{"formula": "LaFe2Al", "sg": "R-3m, no. 166", "xc": "mBEEF", "density of states within about 0.2 eV of the Fermi level [states/eV per atom]": 0.681, "mean Fermi velocity [10⁵ m/s]": 3.335, "spin polarisation near the Fermi level [%]": -36.30, "largest spin moment on one atom [μB]": 2.251}
{"formula": "AlBNP", "sg": "Pmm2, no. 25", "xc": "r2SCAN", "energy of formation [eV per atom]": -0.40}
{"formula": "MgPtO3", "sg": "Cmcm, no. 63", "xc": "DD-RSH-CAM", "calculated band gap [eV]": 4.27}
{"formula": "β-cristobalite SiO2", "sg": "I-42d", "case": "+3% uniaxial strain along [100]", "xc": "mBEEF", "volume [Å³ per atom]": 15.8, "observed": "unstrained SiO2 (P3221): volume 12.56 Å³/atom (diffraction)"}
{"formula": "TiNiGe", "sg": "P-6m2, no. 187", "case": "on the lattice of TiIrGe", "xc": "AM05", "remark": "doubtful", "net moment [μB per atom]": 0.00}
{"formula": "MgGeN2", "sg": "R3m, no. 160", "xc": "PBEsol", "remark": "doubtful: the gap is so narrow that the bands may be inverted", "mean electron mass [electron masses]": 0.10}
{"formula": "Cr3N", "sg": "P6_322, no. 182", "case": "-4.5% biaxial strain in the (0001) plane", "xc": "PBEsol+DMFT", "largest lasting moment of a d shell in the paramagnet [μB]": 0.298, "largest instantaneous moment of a d shell [μB]": 2.005, "mass enhancement of the quasiparticles": 1.410}
{"formula": "Rb4HFBr2", "sg": "P2/m, no. 10", "xc": "LDA", "energy of formation [eV per atom]": -1.74}